Simulation summary

CoAl2O4 (Pnma) / r2SCAN+U+rVV10 / largest local moment 2.60 μ_B / saturation magnetic polarisation Js 0.00 T / energy of the lowest non-ferromagnetic order relative to the ferromagnetic state -7 meV per magnetic atom [expt.: CoAl2O4 (spinel, Fd-3m): ordered moment = 1.9 μB (for Co, 3 K, neutron powder diffraction)]
Co2Ta5O14 (P4_2/mnm) / DFT-r2SCAN (remark: the magnetic order is undecided) / largest local moment 2.28 μ_B / saturation magnetic polarisation Js 0.24 T / absolute spin polarisation at the Fermi level 100 % / energy of the lowest non-ferromagnetic order relative to the ferromagnetic state 1 meV per magnetic atom
ScHf3TiMoN6 (C2) / DFT-r2SCAN / largest local moment 0.44 μ_B / saturation magnetic polarisation Js 0.00 T / absolute spin polarisation at the Fermi level 0.00 % / energy of the lowest non-ferromagnetic order relative to the ferromagnetic state -11 meV per magnetic atom
Mn5FeGe3 (P6_3/mcm) / DFT-r2SCAN (remark: the magnetic order is undecided) / largest local moment 3.51 μ_B / saturation magnetic polarisation Js 0.00 T / absolute spin polarisation at the Fermi level 0.00 % / energy of the lowest non-ferromagnetic order relative to the ferromagnetic state -8 meV per magnetic atom